[DFT (r2SCAN)] ThMoB4 (space group Cmmm): θ_D from the mean sound velocity = 673.3 K
[DFT-LDA] NbW₃Se₈ (space group Imm2), -2% biaxial strain in the (010) plane (remark: doubtful): DOS within ~0.4 eV of E_F = 0.284 states/eV per atom
[rSCAN] WVSeTe₃ (space group P3m1), on the lattice of WMoSeTe3 (remark: doubtful): DOS within ~0.2 eV of E_F = 0.190 states/eV per atom, spin polarisation in the vicinity of the Fermi level = 47.47 %
[DFT-LDA] ordered Ga₀.₂₅Al₀.₇₅As (space group P3̄m1), -2.4% biaxial strain in the (11-20) plane: DOS within ~0.2 eV of E_F = 0.284 states/eV per atom
[DFT (r2SCAN)] Hg₃Sb₂ (space group Pn3̄m): crystal density = 8.818 g/cm3, avg. NN distance r_NN = 2.957 Å, lattice parameter a = 6.828 Å, average nearest-neighbor distance at the 4-coordinate Hg site = 2.957 Å
[DFT (PBEsol)] K₃NbO₈ (space group I4̄2m), +1.2% biaxial strain in the (100) plane: calculated E_gap = 2.8 eV
[hybrid DFT (HSE06)] Ca₂Mn₂N (space group P4/mmm), +1% biaxial strain in the (001) plane: calculated E_gap = 0.0 eV
[DFT (r2SCAN)] ordered Na₀.₇₅Li₀.₂₅Br (space group P4̄3m): calculated smallest valence-to-conduction band gap at the same k-point = 4.959 eV
[PBE+D3(BJ)] SbGaSe2Te (space group Cm), +3.6% uniaxial strain along [001], other dimensions held: avg. NN distance r_NN = 2.734 Å, minimum first-shell coordination distance d_min of Ga = 2.617 Å
[PBE+D3(BJ)-ATM] vanadium monoselenide (VSe) (space group Cmcm): largest on-site spin moment = 2.040 Bohr magnetons
[PET-OMat-S (machine-learned potential)] GeSb₂STe₃, 2D slab, +1.5% uniaxial strain in its plane, at right angles to a shortest lattice vector: energy relative to the unstrained structure = 0.579 meV atom⁻¹, 2D uniaxial stress σ (positive in tension) = 0.532 N/m
[DFT (PBE)] CrNiSe₂ (space group P3̄m1), at 7.5 GPa: net magnetization = 0.6 Bohr magnetons per atom
[DFT-LDA] Ag₂GaFeTe₄ (space group I4̄): cell volume per atom = 27 Å³ per atom
[HSEsol] MnCoOS (space group Cm), +2% uniaxial strain along [010]: largest on-site spin moment = 4.438 Bohr magnetons
[MACE-MPA-0 (machine-learned potential)] AuGaSSe (space group R3m) (remark: doubtful: it includes the strain energy of another functional's geometry): E_form = -0.3 eV atom⁻¹
[HSEsol] pyrophanite (manganese(II) titanate), on the lattice of ZnTiO3: net magnetization = 1.0 Bohr magnetons per atom
[DFT (PBE)] Ag₂In (space group Pmm2): cell volume per atom = 20 Å³ per atom
[PET-OMat-S (machine-learned potential)] Mn₂CoPtNi₄ (space group Pmm2): cell volume per atom = 12 Å³ per atom
[DFT (PBE)] ordered W₀.₅Mo₀.₅O₃ (space group Cmm2), +1% uniaxial strain along [010]: cell volume per atom = 14 Å³ per atom
[DFT (PBE)] LaLuAl₂O₆ (space group I4̄2m), +1.5% biaxial strain in the (001) plane (remark: doubtful): orientationally averaged effective hole mass (harmonic average) = 1.157 m0
[DFT (PBE)] Ag₂B₃ (space group P6₃/mmc), on the lattice of Ru2B3 (remark: doubtful): DOS within ~0.2 eV of E_F = 0.263 states/eV per atom
[HSEsol] 15R-ZnS (space group R3m): calculated E_gap = 3.3 eV [observed: ZnS (sphalerite, F-43m): band gap 3.6 eV (at Γ)]
[BLYP] InAlO3 (space group Cc): E_form = -2.4 eV atom⁻¹
[DFT (r2SCAN)] SrTl (space group Pm3̄m): DOS within ~0.2 eV of E_F = 0.544 states/eV per atom, mean Fermi speed = 8.460 10⁵ m/s
[WC] Si₃GeSn₂ (space group Imm2): DOS within ~0.2 eV of E_F = 0.079 states/eV per atom
[PBE0@PBE] MgZnW2O8 (space group P2), -2% biaxial strain in the (001) plane: calculated E_gap = 5.6 eV
[DFT (r2SCAN)] Sn₂CSi₂ (space group R3m): DOS within ~0.2 eV of E_F = 0.171 states/eV per atom
[DFT (PBE)] aluminum nitride (AlN), -3% biaxial strain in the (11-20) plane: cell volume per atom = 10 Å³ per atom [observed: unstrained AlN (P63mc): volume 10.43 Å³/atom (diffraction)]
[DFT-LDA] Cu2ZnSnS4 (space group I-42m), +1.6% uniaxial strain along [001], other dimensions held: energy relative to the unstrained structure = 1.830 meV atom⁻¹, axial stress under uniaxial loading (tensile positive) = 1.843 GPa
[MS2] Sn3SiC4 (space group P-43m), +0.5% biaxial strain in the (001) plane: calculated E_gap = 1.7 eV
[DFT (PBEsol)] ordered Si₀.₅Sn₀.₅ (space group Pmma): E_form = 0.1 eV atom⁻¹
[PET-OMat-S (machine-learned potential)] ordered Si₀.₅Ge₀.₂₅Sn₀.₂₅ (space group P4̄m2), -1.2% biaxial strain in the (001) plane: cell volume per atom = 25 Å³ per atom